TiNbGeSi3 (space group C2) (+1% uniaxial strain parallel to [100]) was studied in DFT (PBEsol), where its lattice constant a equals 4.873 Å, its lattice constant b equals 8.325 Å, its lattice constant c equals 4.948 Å, its density equals 5.652 g/cm³, its mean distance to the nearest neighbour equals 2.558 Å and its shortest distance from Si to its first shell of neighbours equals 2.542 Å.
oP10-FeB4 was studied in DFT (PBEsol), where its lattice constant a equals 4.479 Å, its lattice constant b equals 5.274 Å, its lattice constant c equals 2.992 Å, its density equals 4.655 g/cm³, its mean distance to the nearest neighbour equals 1.760 Å and its shortest distance from Fe to its first shell of neighbours equals 1.994 Å. When it is measured, a = 4.579, b = 5.298, c = 2.999 Å (diffraction, on the paper's own axes).
Cs2SnBrClI4 (space group I4mm) was studied in r2SCAN meta-GGA, where its lattice constant a equals 8.229 Å, its lattice constant c equals 11.36 Å, its density equals 4.351 g/cm³, its mean distance to the nearest neighbour equals 3.024 Å, its shortest distance from Br to its first shell of neighbours equals 2.657 Å and its longest distance from Br to its first shell of neighbours equals 2.657 Å.
Within DFT (PBE), PtGe2 (space group Pnnm) (+0.5% biaxial strain in the (100) plane) is found to have a lattice constant a of 5.800 Å, a lattice constant b of 6.313 Å, a lattice constant c of 2.995 Å, a density of 10.31 g/cm³, a mean distance to the nearest neighbour of 2.535 Å and a shortest distance from Pt to its first shell of neighbours of 2.535 Å. Experiment gives PtGe2 (Pnnm) a = 5.779, b = 6.197, c = 2.914 Å (diffraction, on the paper's own axes).
Within r2SCAN meta-GGA, the zinc sulfide ZnS (space group P63mc) (initial structure: P63mc, variant 1) is found to have a lattice constant a of 3.811 Å, a lattice constant c of 49.80 Å, a density of 4.134 g/cm³, a mean distance to the nearest neighbour of 2.333 Å and a shortest distance from Zn to another atom of 2.333 Å. As measured, it has a = 3.82, c = 50.08 Å (16-layer polytype, diffraction). As measured, ZnS (wurtzite, P63mc) has a density of 4 g/cm³ (293 to 298 K).
Within PBE+D3(BJ), Hf2ZrSe4Te2 (space group C2/m) is found to have a lattice constant a of 14.33 Å, a lattice constant b of 3.770 Å, a lattice constant c of 9.011 Å, a density of 7.238 g/cm³, a mean distance to the nearest neighbour of 2.708 Å and a β of the conventional cell of 106.1 °.
the gadolinium manganese aluminum sulfide Gd3MnAlS7 (space group P63) was studied in PBE+U, where its lattice constant a equals 9.791 Å and its lattice constant c equals 6.164 Å. Measurements on Gd3MnAlS7 (P63) find a = 9.715, c = 6.12 Å.
SiO2 (space group C2221) (+2% uniaxial strain parallel to [001]) was studied in r2SCAN meta-GGA, where its lattice constant a equals 4.981 Å, its lattice constant b equals 8.786 Å, its lattice constant c equals 8.370 Å, its density equals 2.179 g/cm³, its mean distance to the nearest neighbour equals 1.608 Å and its shortest distance from O to its first shell of neighbours equals 1.605 Å. Measurements on SiO2 (C2221) find a = 5.034, b = 8.755, c = 8.212 Å (diffraction, on the paper's own axes). Measurements on unstrained SiO2 (α-tridymite, C2221) find a density of 2.26 g/cm³.
Within DFT (PBEsol), the Co-Pt-Pd compound Co3Pt2Pd (space group P4/mmm) (+1.6% uniaxial strain parallel to [110]) is found to have a lattice constant a of 2.662 Å, a lattice constant c of 10.92 Å, a density of 14.45 g/cm³, a mean distance to the nearest neighbour of 2.601 Å, a shortest distance from Co to its first shell of neighbours of 2.599 Å and a longest distance from Co to its first shell of neighbours of 2.662 Å.
the Ir-Ni compound Ir11Ni (space group P-6m2) (P = 4 GPa) was studied in DFT (PBE), where its lattice constant a equals 2.725 Å, its lattice constant c equals 26.37 Å, its density equals 21.27 g/cm³, its mean distance to the nearest neighbour equals 2.687 Å, its shortest distance from Ir to its first shell of neighbours equals 2.582 Å and its longest distance from Ir to its first shell of neighbours equals 2.734 Å.
Within DFT (PBEsol), Y2SiWO8 (space group I-4) (+1.5% uniaxial strain parallel to [001]) is found to have a lattice constant a of 5.012 Å, a lattice constant c of 11.05 Å, a density of 6.195 g/cm³, a mean distance to the nearest neighbour of 1.831 Å, a shortest distance from Y to its first shell of neighbours of 2.265 Å and a longest distance from Y to its first shell of neighbours of 2.440 Å.
the Lu-Co-Al compound Lu2Co2Al (space group Fdd2) was studied in DFT (PBE), where its lattice constant a equals 9.581 Å, its lattice constant b equals 14.09 Å and its lattice constant c equals 5.238 Å.
the scandium zinc thallium carbide ScZnTlC2 (space group P-4m2) was studied in DFT (PBE), where its lattice constant a equals 3.938 Å, its lattice constant c equals 5.596 Å, its density equals 6.481 g/cm³, its mean distance to the nearest neighbour equals 2.305 Å, its shortest distance from Sc to its first shell of neighbours equals 2.218 Å and its longest distance from Sc to its first shell of neighbours equals 2.218 Å.
chalcopyrite CuTlSe2 (biaxial ε_∥ = +0.75%, (001) plane) was studied in DFT (PBEsol), where its lattice constant a equals 5.886 Å, its lattice constant c equals 11.66 Å, its density equals 7.003 g/cm³, its mean distance to the nearest neighbour equals 2.472 Å, its shortest distance from Tl to its first shell of neighbours equals 2.707 Å and its longest distance from Tl to its first shell of neighbours equals 2.707 Å. As measured, unstrained CuTlSe2 (chalcopyrite, I-42d) has a = 5.844, c = 11.65 Å (298 K, low-temperature form) and a density of 7.11 g/cm³ (low-temperature form).
the cesium platinum selenide CsPt2Se3 (space group R-3m) (P = 2 GPa) was studied in DFT (PBE), where its lattice constant a equals 7.467 Å, its lattice constant c equals 20.69 Å, its density equals 7.578 g/cm³, its mean distance to the nearest neighbour equals 2.647 Å, its shortest distance from Pt to its first shell of neighbours equals 2.463 Å and its longest distance from Pt to its first shell of neighbours equals 2.540 Å.
Within DFT (PBEsol), the tin lead silicide Sn2PbSi (space group Pmm2) is found to have a lattice constant a of 4.452 Å, a lattice constant b of 4.510 Å, a lattice constant c of 6.407 Å, a density of 6.101 g/cm³, a mean distance to the nearest neighbour of 2.703 Å and a shortest distance from Pb to its first shell of neighbours of 2.705 Å.
Within DFT (PBEsol), CdAs2O6 (space group P-31m) (biaxial ε_∥ = +3%, (0001) plane) is found to have a lattice constant a of 5.027 Å, a lattice constant c of 4.766 Å, a density of 5.705 g/cm³, a mean distance to the nearest neighbour of 1.929 Å, a shortest distance from As to its first shell of neighbours of 1.878 Å and a longest distance from As to its first shell of neighbours of 1.878 Å. Experiment gives unstrained CdAs2O6 (P-31m) a = 4.827, c = 4.866 Å (293 K, diffraction).
Within DFT (PBE), ZnSnCSe (space group I212121) is found to have a lattice constant a of 5.237 Å, a lattice constant b of 5.326 Å, a lattice constant c of 11.41 Å, a density of 5.740 g/cm³, a mean distance to the nearest neighbour of 2.234 Å and a shortest distance from C to its first shell of neighbours of 2.059 Å.
Within PBE+D3(BJ), Hf2ZrSSe5 (space group P3m1) (+0.8% biaxial strain in the (0001) plane) is found to have a lattice constant a of 3.739 Å, a lattice constant c of 17.99 Å, a density of 6.673 g/cm³, a mean distance to the nearest neighbour of 2.652 Å, a shortest distance from S to its first shell of neighbours of 2.562 Å and a longest distance from S to its first shell of neighbours of 2.562 Å.
SnSiO4 (space group C2) (at 4.5 GPa) was studied in DFT (PBE), where its lattice constant a equals 4.903 Å, its lattice constant b equals 9.165 Å, its lattice constant c equals 8.303 Å, its density equals 3.757 g/cm³, its mean distance to the nearest neighbour equals 1.701 Å and its shortest distance from Si to its first shell of neighbours equals 1.616 Å.
CuPt-ordered In2PAs (biaxial ε_∥ = +2%, (0001) plane) was studied in DFT (PBEsol), where its lattice constant a equals 4.307 Å, its lattice constant c equals 20.45 Å, its density equals 5.088 g/cm³, its mean distance to the nearest neighbour equals 2.583 Å, its shortest distance from In to its first shell of neighbours equals 2.550 Å and its longest distance from In to its first shell of neighbours equals 2.634 Å.
Within rev-vdW-DF2, the magnesium tin oxide MgSnO2 (space group P4mm) is found to have a lattice constant a of 3.930 Å, a lattice constant c of 13.65 Å, a density of 4.136 g/cm³ and a mean distance to the nearest neighbour of 2.102 Å.
Within DFT (PBEsol), the lanthanum gallium aluminum arsenide La2GaAl2As (space group Imm2) is found to have a lattice constant a of 4.328 Å, a lattice constant b of 4.341 Å, a lattice constant c of 14.70 Å, a density of 5.728 g/cm³, a mean distance to the nearest neighbour of 2.722 Å and a shortest distance from As to its first shell of neighbours of 2.477 Å.
Within DFT (PBE), the niobium zirconium chromium nitride NbZrCrN3 (space group I4mm) (biaxial ε_∥ = +1%, (001) plane) is found to have a lattice constant a of 3.173 Å, a lattice constant c of 13.11 Å, a density of 6.996 g/cm³, a mean distance to the nearest neighbour of 2.085 Å, a shortest distance from Zr to its first shell of neighbours of 2.119 Å and a longest distance from Zr to its first shell of neighbours of 2.309 Å.
Within DFT (PBEsol), the magnesium zinc sulfide Mg3Zn2S5 (space group Immm) is found to have a lattice constant a of 3.620 Å, a lattice constant b of 5.122 Å, a lattice constant c of 18.07 Å, a density of 3.608 g/cm³, a mean distance to the nearest neighbour of 2.529 Å and a shortest distance from Mg to its first shell of neighbours of 2.561 Å.
Within DFT (PBE), the scandium indium nitride Sc4In3N7 (space group C2/m) (+1% uniaxial strain parallel to [010]) is found to have a lattice constant a of 10.27 Å, a lattice constant b of 4.644 Å, a lattice constant c of 7.250 Å, a density of 6.045 g/cm³, a mean distance to the nearest neighbour of 2.246 Å and a shortest distance from N to its first shell of neighbours of 2.201 Å.
2H-PbI2 (biaxial ε_∥ = -2.25%, (0001) plane) was studied in PBE+D3(BJ), where its lattice constant a equals 4.456 Å, its lattice constant c equals 7.127 Å, its density equals 6.246 g/cm³, its mean distance to the nearest neighbour equals 3.226 Å, its shortest distance from Pb to its first shell of neighbours equals 3.226 Å and its longest distance from Pb to its first shell of neighbours equals 3.226 Å. In experiments on unstrained PbI2 (P-3m1), a = 4.54 Å. In experiments on unstrained PbI2 (hexagonal, P-3m1), the density is 6160 kg/m³ (298 K).
the iron nickel hafnium oxide FeNiHf2O6 (space group R3) was studied in DFT (PBEsol), where its lattice constant a equals 5.305 Å, its lattice constant c equals 13.77 Å, its density equals 8.421 g/cm³, its mean distance to the nearest neighbour equals 2.035 Å, its shortest distance from Ni to its first shell of neighbours equals 2.087 Å and its longest distance from Ni to its first shell of neighbours equals 2.127 Å.
Within PBE+U, the manganese vanadium oxide Mn2V3O8 (space group P63mc) is found to have a lattice constant a of 5.974 Å and a lattice constant c of 9.825 Å.
AsSbSeTe2 (space group Imm2) was studied in DFT (PBEsol), where its lattice constant a equals 3.967 Å, its lattice constant b equals 5.968 Å, its lattice constant c equals 22.51 Å, its density equals 6.616 g/cm³ and its mean distance to the nearest neighbour equals 2.860 Å.
Within DFT (PBE), hcp Cu is found to have a lattice constant a of 2.571 Å, a lattice constant c of 4.195 Å, a density of 8.788 g/cm³ and a mean distance to the nearest neighbour of 2.570 Å. In the lab, Cu (fcc, Fm-3m) shows a density of 8.93 g/cm³.
the tungsten molybdenum selenide W3MoSe8 (space group P-6m2) (biaxial ε_∥ = +1%, (0001) plane) was studied in PBE+D3(BJ), where its lattice constant a equals 3.313 Å, its lattice constant c equals 25.45 Å, its density equals 8.782 g/cm³, its mean distance to the nearest neighbour equals 2.540 Å, its shortest distance from Se to its first shell of neighbours equals 2.535 Å and its longest distance from Se to its first shell of neighbours equals 2.542 Å.